Simulation summary

monoclinic Al₂B₂NAs₃ [Cm]
functional: DFT-PBEsol
softest optical mode frequency at q = 0 (negative if unstable): 56.29 cm^-1

monoclinic TiTa₂NbC₂ [Pm]
functional: DFT-PBEsol
density of states within about 0.2 eV of the Fermi energy: 0.641 states/eV per atom
intraband plasma frequency ωp (isotropic average): 3.567 eV
orientation-averaged ρλ product: 12.81 10⁻¹⁶ Ω m²

Ga2O3 [Pbcn], +2% uniaxial strain along [001], other dimensions held
functional: DFT-PBEsol
strain energy Es: 4.071 meV/atom
applied uniaxial stress (σ > 0 for tension): 6.668 GPa

AuCd-type MoIr, -2% equibiaxial strain in (001)
functional: DFT-PBEsol
lattice parameter a: 4.321 angstrom
b-axis length: 2.690 angstrom
lattice parameter c: 4.860 angstrom
theoretical density: 16.94 g cm⁻³
mean NN distance: 2.659 angstrom
distance from iridium to the closest atom in its first coordination shell: 2.659 angstrom
expt.: MoIr (Pmma): a = 4.429, b = 2.752, c = 4.804 Å (polycrystal, X-ray powder diffraction, on the paper's own axes)

orthorhombic LiO₂Cl [Cmcm], at a pressure of 1 GPa
functional: G0W0+BSE
EB of the lowest-lying direct exciton: 3.144 eV
BSE refractive index at 589 nm: 1.617

rhombohedral Ag₃AuSe₂ [R-3c]
functional: MACE-MPA-0 (machine-learned potential)
remark: without LO-TO splitting
highest Γ-point phonon frequency: 210 cm^-1

monoclinic Sc₆Se₃Te₂O [C2/m]
functional: r2SCAN+D3(BJ)
V/N: 20 Å^3/atom

TiAuZnAl [Pmmm]
functional: WC
density of states within about 0.2 eV of the Fermi energy: 0.559 states/eV per atom
average band velocity magnitude at EF: 4.415 10⁵ m/s